Simulation summary

orthorhombic W$_{2}$CoOs$_{4}$Ir [Amm2] by r²SCAN => calculated band gap 0.00 eV
tetragonal Lu$_{4}$Ga$_{2}$O [I4/mmm] by r²SCAN => bulk modulus B$_{0}$ 86 GPa
orthorhombic Cs$_{2}$RhH$_{5}$ [Cmcm] by r²SCAN => magnetic moment per atom 0.00 μB/atom
cubic Pt$_{6}$Cu$_{2}$B [Fm$\bar{3}$m] by PET-MAD, harmonic (on a structure that the potential relaxed and DFT didn't) => frequency of the softest zone-centre optic mode with a machine-learning interatomic potential (negative when imaginary) 36 cm^-1, highest Γ-point phonon frequency without LO-TO splitting (machine-learning potential) 647 cm^-1, MLIP-predicted frequency of the softest cell-doubling mode (negative for an unstable mode) 21 cm^-1, most negative phonon frequency (MLIP, 0 if no imaginary modes) 0 cm^-1, maximum phonon frequency (machine-learning potential) 660 cm^-1, first moment of the normalised phonon DOS from a machine-learned potential 167 cm^-1
tetragonal MgNi$_{2}$P$_{2}$ [I4/mmm] by r²SCAN => mean atomic volume 13.1 Å^3/atom
hexagonal Ca$_{2}$EuNi$_{3}$Si$_{3}$ [P$\bar{6}$2m] by PBE => density 4.63 g cm⁻³, energy above the convex hull of competing phases 76 meV/atom, cohesive energy E$_{c}$ 4.27 eV per atom, DOS at the Fermi level 0.92 per eV per atom
monoclinic SrMgVN$_{3}$ [P2$_{1}$/c] by r²SCAN => magnetic moment per atom 0.00 μB/atom
CuGeO3 [P4/m] by r²SCAN => mean atomic volume 15.6 Å^3/atom [lab value: CuGeO3 (Pmma): volume = 11.95 Å³/atom (diffraction)]
tetragonal CoAlSi [I4/mmm] by r²SCAN => E$_{form}$ -0.34 eV per atom
NaCo2S2 [P-3m1] by r²SCAN => calculated band gap 0.00 eV
V2RuOs [Fm-3m], no spin by r²SCAN => shear modulus μ 105 GPa, elastic modulus (E) 281 GPa
hexagonal W$_{2}$Be$_{3}$B [P6$_{3}$/mmc] by PBE => density 11.27 g cm⁻³, energy above the convex hull of competing phases 89 meV/atom, cohesive energy E$_{c}$ 5.92 eV per atom, DOS at the Fermi level 0.22 per eV per atom
monoclinic BaSi$_{2}$S$_{5}$ [C2] by r2SCAN+rVV10 => magnetic moment per atom 0.00 μB/atom
triclinic Na$_{3}$LiRe$_{4}$O$_{16}$ [P1] by HSE06 => E$_{form}$ -1.81 eV per atom
cubic LiLaSb [F$\bar{4}$3m] by r²SCAN => density 5.72 g cm⁻³, cohesive energy E$_{c}$ 3.56 eV per atom, DOS at the Fermi level 0.483 per eV per atom
rhombohedral Cs$_{4}$Zr$_{3}$Br$_{12}$ [R$\bar{3}$m] by r2SCAN+rVV10 => largest site-resolved magnetic moment 0.52 Bohr magnetons, magnetization 0.00 T, energy of the lowest non-ferromagnetic order relative to the ferromagnetic state -31.5 meV per magnetic atom